Computed values

PbSnSeTe [R3m]; PBE; lattice constant a: 4.463 Å; lattice constant c: 21.91 Å; density: 7.016 g/cm³; mean distance to the nearest neighbour: 3.104 Å
tetragonal ZrTiN₂ [P4/mmm], 1.5 GPa; r²SCAN; density of states within about 0.2 eV of the Fermi level: 0.417 states/eV per atom; mean Fermi velocity: 7.281 10⁵ m/s
rhombohedral GeSi₃ [R3m], biaxial ε∥ = -1.5%, (0001) plane; Tersoff (force field); energy relative to the unstrained cell: 6.158 meV/atom; mean in-plane stress, positive in tension: -3.242 GPa
FePS3, sheet; HSEsol; net magnetic moment: 0.80 μB per atom
rhombohedral GeSi₁₃ [R3m], under uniaxial strain of -3% in the [1-100] direction, other dimensions fixed; GFN1-xTB (tight binding); theoretical band gap: 0.28 eV
Pb4SnS3Te2 [I4mm], +2% uniaxial strain along [110]; PET-MAD-S 1.6 (machine-learned potential); volume: 30.4 Å³ per atom
SrZrO3 [Pm-3m], at 20 GPa; r²SCAN; mean electron effective mass: 0.47 electron masses
tetragonal Hg₂Ca₂AsSb [P4mm]; r²SCAN; density of states within about 0.2 eV of the Fermi level: 0.120 states/eV per atom
MgZnO2 [I41/amd]; PBEsol; volume: 9.5 Å³ per atom
Zr3Au [Pm-3n], on the lattice of Ta3Au; PBE; lowest optical phonon at the zone centre (negative if imaginary): 104.4 cm⁻¹
Zr2Nb4C3 [P-3m1]; PET-OMat-S (machine-learned potential); elastic constant C44: 38.86 GPa; Poisson's ratio (Hill average): 0.342; longitudinal speed of sound in a polycrystal: 6.062 km/s; transverse speed of sound in a polycrystal: 2.970 km/s; elastic Debye temperature: 401.2 K
Au6CSi2 [P-62m], at 16 GPa; PET-OMat-S (machine-learned potential); volume: 14.8 Å³ per atom
zinc-blende SiGe, 2 GPa; LDA (remark: without LO-TO splitting); highest zone-center phonon frequency: 421 cm⁻¹ [lab value: Si0.5Ge0.5 (diamond-type random alloy, Fd-3m): highest zone-centre phonon 490 cm⁻¹ (film, 300 K, Raman scattering)]
tetragonal AlBN₂ [P-4m2], biaxial ε∥ = -1.2%, (001) plane; r²SCAN; energy relative to the unstrained cell: 4.076 meV/atom; mean in-plane stress, positive in tension: -6.467 GPa
tetragonal BaSrHf₂O₆ [P4/mmm]; PBEsol; mean electron effective mass: 0.48 electron masses
rhombohedral K₄PtPdF₁₂ [R-3m]; PET-MAD-S 1.6 (machine-learned potential); bulk modulus: 24 GPa
trigonal Ag₂PdSn [P3m1]; r²SCAN; mean Fermi velocity: 7.238 10⁵ m/s
rhombohedral InAlBi₂ [R-3m]; PBE; density of states within about 0.2 eV of the Fermi level: 0.614 states/eV per atom; mean Fermi velocity: 8.148 10⁵ m/s
rhombohedral Mg₅Zn₂O₇ [R-3m], uniaxial strain ∥ [11-20]: -0.75%; rigid-ion Morse (force field); volume: 9.4 Å³ per atom
orthorhombic Ga₃AlP₄ [Amm2], biaxial ε∥ = +1.5%, (001) plane; PBEsol; volume: 20.5 Å³ per atom
MgGeN2 [P3m1]; LDA; volume: 11.7 Å³ per atom
trigonal Ga₃SbPAs [P3m1]; PBE (remark: doubtful); elastic constant C44: 32.52 GPa; Poisson's ratio (Hill average): 0.247; Vickers hardness (empirical estimate): 5.258 GPa; longitudinal speed of sound in a polycrystal: 4.606 km/s; transverse speed of sound in a polycrystal: 2.671 km/s; elastic Debye temperature: 302.8 K
hexagonal In₂GaAlS₆ [P-6m2], 1 GPa; PBE; change in volume: -1.297 %
hexagonal VZrSe₄ [P-6m2]; LDA; largest spin moment on one atom: 0.772 μB